Computed values

ordered In0.5Ga0.5P0.5As0.5 [R3m], +1.5% equibiaxial strain in (0001) / RPBE / volume: 26.5 Å³ per atom
AlCr4CuS8 [F-43m], -2% equibiaxial strain in (111) / DFT-PBEsol / volume: 16.5 Å³ per atom
ordered InP0.5Sb0.5 [P3m1], under an applied pressure of 1 GPa / DFT (LDA) / volume: 28.4 Å³ per atom
Ge5Si7 [P3m1], -1.5% equibiaxial strain in (10-10) / Tersoff (force field) / volume: 20.6 Å³ per atom
tetragonal CsAuCl3 perovskite [I4/mmm] / MACE-MPA-0+D3(BJ) (machine-learned potential) / volume: 30.3 Å³ per atom [measured: volume 30.49 Å³/atom (diffraction)]
Cd2Zn2S3Se [P3m1], +2.4% uniaxial strain along [1-100] / PET-OMat-S (machine-learned potential) / volume: 24.2 Å³ per atom
KNbO3 [Pm-3m], -2.25% equibiaxial strain in (110) / DFT-PBE / volume: 12.7 Å³ per atom [measured: unstrained KNbO3 (P4mm): volume 12.98 Å³/atom (diffraction)]
wurtzite TeZn, +0.5% equibiaxial strain in (0001) / PBE+D3(BJ) / volume: 28.5 Å³ per atom [measured: unstrained TeZn (P63mc): volume 27.59 Å³/atom (diffraction)]
KO3Pd2 [R-3m], +1% equibiaxial strain in (0001) / DFT-PBE / volume: 17.6 Å³ per atom [measured: unstrained KO3Pd2 (R-3m): volume 16.66 Å³/atom (293 K, diffraction)]
InGa2Sb3 [Imm2] / PBEsol+D3(BJ) / volume: 30.0 Å³ per atom
zinc-blende HgSe [F-43m], -1.2% equibiaxial strain in (001) / PET-OMat-S (machine-learned potential) / volume: 30.6 Å³ per atom [measured: unstrained HgSe (F-43m): volume 28.15 Å³/atom (diffraction)]
NbW3 [Cmmm] / DFT-r2SCAN / volume: 16.4 Å³ per atom
BiSbTe3 [P2/m], +1% strain applied along the [010] axis / PBE+D3(BJ) / volume: 33.0 Å³ per atom
ordered Mg0.25Zn0.75O [I-42m], +1.5% equibiaxial strain in (100) / PET-OMat-S (machine-learned potential) / volume: 12.5 Å³ per atom
ordered In0.5Al0.5Sb [P-4m2] / RPBE / volume: 34.2 Å³ per atom
La2CoTiO6 [P4/mmm] / DFT-PBEsol / volume: 11.4 Å³ per atom
W3Mo2Si10 [C2/m], -1% uniaxial strain along [001] / PET-OMAD-S (machine-learned potential) / volume: 13.3 Å³ per atom
calcite-type BInO3 / MS2 / volume: 10.5 Å³ per atom [measured: volume 10.36 Å³/atom (296 K, diffraction)]
tetragonal H2Zr / DFT-PBEsol / volume: 8.9 Å³ per atom [measured: volume 9.09 Å³/atom (diffraction)]
ordered Ta0.5Nb0.5Ru3 [P4/mmm], -0.75% strain applied along the [100] axis / PET-OMat-S (machine-learned potential) / volume: 14.8 Å³ per atom
O5Pb2W [Pnma] / PET-OMat-S (machine-learned potential) / volume: 15.2 Å³ per atom
SiBr4 [P21/c], at 1 GPa / rev-vdW-DF2 / volume: 29.9 Å³ per atom [measured: SiBr4 (P21/c) at ambient pressure: volume 33.91 Å³/atom (147 K, diffraction)]
GeS2Sc2Te2 [R3m] / DFT (LDA) / volume: 24.5 Å³ per atom
CoFe3Ni2 [P3m1] / DFT-PBEsol / volume: 10.9 Å³ per atom